DFT-PBEsol predicts that ScVSi₄ (No. 22) has a volume of 14.1 Å³/atom. MACE-MPA-0 (machine-learned potential) gives GaAlAsSb (No. 156) a volume of 26.6 Å³/atom. PET-OMat-S (machine-learned potential) gives Cd₂Zn₈Te₃S₃Se₄ (No. 6) a volume of 25.4 Å³/atom. DFT (LDA) predicts that Ga₄Al₂P₃Sb₃ (No. 8) has a volume of 23.6 Å³/atom. GFN1-xTB (tight binding) gives GaAlAsP (No. 6) a volume of 22.2 Å³/atom. MACE-MPA-0 (machine-learned potential) predicts that monoclinic AlNbO4 (C2/m) has a volume of 12.3 Å³/atom. DFT-PBEsol predicts that Mg₂H₄MoWO₁₀ (No. 1) has a volume of 11.8 Å³/atom. DFT-PBE predicts that ordered CdTe₀.₇₅Se₀.₂₅ (No. 215) has a volume of 34.7 Å³/atom. DFT-r2SCAN gives fcc Ir a volume of 14.3 Å³/atom. In the lab, Ir (Fm-3m) shows a volume of 14.15 Å³/atom (diffraction). DFT-PBEsol predicts that InGa₂Al₂As₅ (No. 119) has a volume of 23.8 Å³/atom. PBE+D3(BJ) gives Ga₈Te₄SeS₃ (No. 156) a volume of 26.0 Å³/atom. MACE-MPA-0 (machine-learned potential) predicts that ScZnAlO₄ (No. 160) has a volume of 11.6 Å³/atom. PBE+D3(BJ) predicts that ordered W₀.₅Mo₀.₅S₂ (No. 12) has a volume of 17.3 Å³/atom. DFT-PBEsol predicts that TaNbN2 (Imm2) has a volume of 10.6 Å³/atom. DFT-PBEsol predicts that Ti₂MoAl (No. 225) has a volume of 15.5 Å³/atom. DFT (LDA) gives TiSnS2Se2 (P2/m) a volume of 21.4 Å³/atom. PET-OMAD-S (machine-learned potential) gives InGa₂P₃ (No. 186) a volume of 21.9 Å³/atom. DFT-r2SCAN predicts that geversite (PtSb₂) has a volume of 22.9 Å³/atom. Measurements on it find a volume of 22.28 Å³/atom (diffraction). DFT-PBEsol predicts that Pb₂SnS₂Se (No. 5) has a volume of 25.9 Å³/atom. rev-vdW-DF2 predicts that ZrSiTe (No. 129) has a volume of 21.8 Å³/atom. When it is measured, the volume is 21.66 Å³/atom (295 K, diffraction). DFT-PBE predicts that tetragonal zircon BiVO₄ (No. 141) has a volume of 14.8 Å³/atom. In the lab, it shows a volume of 14.63 Å³/atom (diffraction). DFT-PBE predicts that SnGe₂SiO₈ (No. 47) has a volume of 10.0 Å³/atom. DFT-PBE gives Li₃GaAlInO₆ (No. 8) a volume of 9.8 Å³/atom. MACE-MPA-0 (machine-learned potential) gives CaSnO₂ (No. 99) a volume of 19.1 Å³/atom. DFT-PBEsol predicts that ZrScAg5Hg (Amm2) has a volume of 18.3 Å³/atom. PET-OMat-S+D3(BJ) (machine-learned potential) predicts that SnSSe (No. 8) has a volume of 24.3 Å³/atom. DFT-PBE gives WGeSi (No. 107) a volume of 14.5 Å³/atom. DFT-r2SCAN gives Cs₃SnPb₂I₉ (No. 164) a volume of 50.0 Å³/atom. PBE+D3(BJ) gives BiSb₃S₂Te₄ (No. 8) a volume of 29.1 Å³/atom. DFT-PBE gives CsCl-type CsI (Pm-3m) a volume of 50.9 Å³/atom. As measured, CsI (Pm-3m) has a volume of 47.62 Å³/atom (diffraction). DFT-r2SCAN predicts that CrB-type MoB has a volume of 10.3 Å³/atom. In experiments on MoB (I41/amd), the volume is 10.23 Å³/atom (diffraction). MACE-MPA-0 (machine-learned potential) gives vacancy-ordered double perovskite Rb₂PdCl₆ a volume of 29.8 Å³/atom. Experiment gives it a volume of 27.69 Å³/atom (diffraction).